TiZrTe4 (P2/m), germanium dopant on a tellurium site (Ge_Te) (next to 1 Ti and 2 Zr), 1 in every 16 substituted; HSE06+D3(BJ); D(E) averaged from about 0.4 eV below to about 0.4 eV above E_F 0.275 states/eV per atom
SrCa2Zn2Ga2 (R-3m), (11-20) surface, 11.2 Å film; DFT-HSE06; D(E) averaged from about 0.2 eV below to about 0.2 eV above E_F 0.385 states/eV per atom
HfGeO4 (I4_1/amd), (110) surface plane, film 11.8 angstroms in thickness; r2SCAN+D3(BJ)-ATM; electron affinity χ 3.9 eV
Ga6Cu8Ni (R-3); DFT (LDA); D(E) averaged from about 0.4 eV below to about 0.4 eV above E_F 0.313 states/eV per atom
Zn2HgSSe2 (Imm2), iodine dopant on a selenium site (I_Se) (next to 2 Hg and 2 Zn), 1 in every 10 substituted; DFT-r2SCAN; ΔE_sub 1.2 eV
Y2C3N6 (C2/m); OFR2; electron band mass 0.79 m_e
RhTi2 (I4/mmm), calcium dopant on a rhodium site (Ca_Rh), doped with 20% calcium; WC; D(E) averaged from about 0.4 eV below to about 0.4 eV above E_F 0.935 states/eV per atom
Si11C (P3m1), germanium dopant on a carbon site (Ge_C), 1 in every 4 substituted; BEEF-vdW (remark: doubtful: it includes the strain energy of another functional's geometry); ΔE_sub -2.5 eV
In4S3Se3 (Cm), neutral In vacancy (site 3 of 4), 30-atom cell, from the pure elements; DFT (LDA) (remark: doubtful: it includes the strain energy of another functional's geometry); formation energy 4.1 eV
RhIr3Ca2 (R-3m); PET-MAD-S 1.6 (machine-learned potential); average volume per atom 18 Å3/atom
Zr2Cu2GeSiSb2 (P-4m2), neutral Cu-on-Zr antisite, 32-atom cell; DFT-r2SCAN; mean outward NN displacement Δr around the defect 0.001 Å; maximum host-atom displacement Δr_max 0.115 Å
BiHgAs (P3m1), (11-20) surface plane, film 8.2 angstroms in thickness; r2SCAN+SOC; electron affinity χ 3.8 eV
GaCuSiO4 (I2_12_12_1), neutral interstitial fluorine atom (F_i), 28-atom supercell; DFT-r2SCAN; maximum host-atom displacement Δr_max 0.334 Å
cuprite (Cu2O), molybdenum dopant on a copper site (Mo_Cu), 1 in every 32 substituted; DFT-HSE06 (remark: doubtful: the run may have ended in a false, metastable or unconverged electronic or spin state); calculated maximum gap around the Fermi energy 0.895 eV; calculated HOMO-LUMO energy gap ΔE_HL 0.895 eV; net spin magnetic moment per cell 1 μ_B; largest atomic spin magnetic moment 0.228 μ_B; vs measured: undoped Cu2O (Pn-3m): band gap 2.17 eV (300 K, direct)
Pt2RhMg3 (P-3m1), (10-10) surface plane, film 7.6 angstroms in thickness; optPBE-vdW; electron work function 4.2 eV
Ti2TaNbC3 (R3m), (11-20) surface, 4.6 Å film; DFT-PBEsol; specific surface energy 3.5 J/m2
Nb5Mo4Co (P4/mmm), (110) surface, 4.5 Å film; DFT-r2SCAN; ⟨d_NN⟩ 2.538 Å; film thickness (nucleus to nucleus) 2.110 Å; separation of the closest pair of atoms 2.401 Å
CaLi2Br4 (C2/m), (110) surface plane, film 8.1 angstroms in thickness; LAK (remark: doubtful: it includes the strain energy of another functional's geometry); specific surface energy 0.3 J/m2
HfInAgS3 (Cmcm), (110) surface plane, film 7.0 angstroms in thickness; DFT-r2SCAN; calculated bandgap 1.2 eV
HgTl4S2 (P-1), As substituting for S, 1 in 10; DFT-PBEsol; ΔE_sub 1.5 eV
MoW2ZrN2 (P4mm); DFT-r2SCAN; ΔH_f -0.2 eV per atom
Mg2SeS (P4/mmm); MACE-MPA-0+D3(BJ) (machine-learned potential); energy of mixing ΔE_mix (reference states: MgSe and MgS, both in space group Fm-3m) 25.97 meV per atom
OsYRa2O6 (I4/mmm), neutral yttrium-on-osmium antisite defect (Y_Os), 40-atom cell, chemical potentials of the pure elements; DFT-r2SCAN (remark: not the ground state); formation energy -3.1 eV
Heusler PbPd2Sc, neutral scandium-on-palladium antisite defect (Sc_Pd), 32-atom supercell; DFT-r2SCAN; D(E) averaged from about 0.4 eV below to about 0.4 eV above E_F 0.458 states/eV per atom
PbAgCe (P6_3mc), antimony dopant on a lead site (Sb_Pb), 1 in every 12 substituted; DFT-PBEsol; D(E) averaged from about 0.4 eV below to about 0.4 eV above E_F 2.544 states/eV per atom; degree of spin polarisation around E_F 77.21 %; net spin magnetic moment per cell 12.89 μ_B; largest atomic spin magnetic moment 0.970 μ_B
Co2TlSe2 (I4/mmm), (101) surface, 3.6 Å film; DFT-r2SCAN (remark: doubtful); degree of spin polarisation around E_F 9.21 %; largest atomic spin magnetic moment 2.115 μ_B
Ga5N2P3 (Imm2), (100) surface plane, film 7.1 angstroms in thickness; r2SCAN+D3(BJ); electron affinity χ 3.8 eV
TiBaO3 (C222_1); r2SCANh; calculated maximum gap around the Fermi energy 3.355 eV; calculated HOMO-LUMO energy gap ΔE_HL 3.355 eV; vs measured: TiBaO3 (perovskite, P4mm): band gap 3.3 eV (approximate)
Hf2InCuO6 (R3), neutral vacancy on the hafnium sublattice (V_Hf) (site 1 of 2), 40-atom supercell; r2SCAN+D3(BJ) (remark: doubtful); net spin magnetic moment per cell 4 μ_B; largest atomic spin magnetic moment 0.851 μ_B
HgO (P3221), Se substituting for O, 1 in 12; HSE06+D3 (remark: doubtful: two programs disagree under rev-vdW-DF2); calculated maximum gap around the Fermi energy 2.259 eV; calculated HOMO-LUMO energy gap ΔE_HL 2.259 eV; vs measured: undoped HgO (Pnma): band gap 2.2 eV (at an unstated temperature)
ZnCaPH (R-3m), (11-20) surface plane, film 9.9 angstroms in thickness; DFT-r2SCAN; film thickness (nucleus to nucleus) 8.209 Å; separation of the closest pair of atoms 1.651 Å
TiGe3O8 (Pmmm), Ga substituting for Ge (site 2 of 3), 1 in 9; DFT-r2SCAN; lattice parameter a 2.891 Å; unit-cell parameter b 6.312 Å; c 6.367 Å; mean distance between the dopant and its 6 nearest neighbours 1.963 Å; lattice volume change on a per-atom basis 0.786 %